Calculated properties

PBEsol predicts that K4PbO3 (Cc, No. 9) has a volume of 21.9 Å³ per atom. Experiment gives K4PbO3 (Pbca) a volume of 21.81 Å³/atom (diffraction).
r²SCAN gives KPb2 (P6_3/mmc, No. 194) a formation energy of -0.27 eV per atom.